DFT results

formula & symmetry & system & functional & remark & result & experiment \\
\hline
In3GaN3Sb & Pmm2 & - & SCAN & - & density of states within about 0.2 eV of the Fermi level 0.126 states/eV per atom & - \\
high tridymite (SiO2) & - & ε_biax = -3% in the (11-20) plane & PBE0@PBE & - & computed smallest direct gap 7.789 eV & unstrained SiO2 (P42/mnm): optical gap 8.75 eV (single crystal, 290 K, optical absorption threshold) \\
Mn4N & Pm-3m & - & PBE & doubtful & density of states within about 0.2 eV of the Fermi level 0.997 states/eV per atom; spin polarisation near the Fermi level 56.53 %; largest spin moment on one atom 3.222 μB & ordered moment 3.7 μB (for Mn, 300 K, corner Mn site, neutron diffraction) \\
ordered In0.5Ga0.5Se & P63mc & - & PBE+D3(BJ) & - & lattice constant a 3.892 Å; lattice constant c 16.41 Å; density 5.283 g/cm³; mean distance to the nearest neighbour 2.570 Å & - \\
FeVSi2 & P21 & - & WC & - & density of states within about 0.2 eV of the Fermi level 0.824 states/eV per atom & - \\
Co2Ni & Cm & +3% [001] uniaxial strain & r2SCAN & - & longest distance from Co to its first shell of neighbours 2.527 Å; mean transverse strain -0.810 % & - \\
VGeSi & F222 & - & PET-OMat-S (machine-learned potential) & - & volume 13.8 Å³ per atom & - \\
ordered Al0.5In1.5O3 & R3 & - & PBE & - & volume 11.9 Å³ per atom & - \\
CaNi4O8 & R-3m & - & PBEsol & - & volume 11.7 Å³ per atom & - \\
ordered Ge0.25Si0.75 & Cmcm & - & r2SCAN & - & longest distance from Ge to its first shell of neighbours 2.404 Å & - \\
Ba2SrZr3O9 & Cmmm & - & TPSS & - & electron effective mass 0.49 electron masses & - \\
hawleyite (CdS) & - & - & mBJ & - & computed band gap 2.61 eV & band gap 2.53 eV (zincblende, 300 K, direct) \\
ZrPtSi & F-43m & - & PBE & - & static dielectric constant 20.4 & - \\
LiNbSO & Pmm2 & - & PBE & without LO-TO splitting & highest zone-center phonon 446 cm⁻¹ & - \\
hexagonal-diamond Ge & - & - & PBEsol & - & volume 22.8 Å³ per atom & Ge (Fd-3m): volume 22.63 Å³/atom (diffraction) \\
MgGeN2 & R3m & - & r2SCAN & without LO-TO splitting & highest zone-center phonon 837 cm⁻¹ & - \\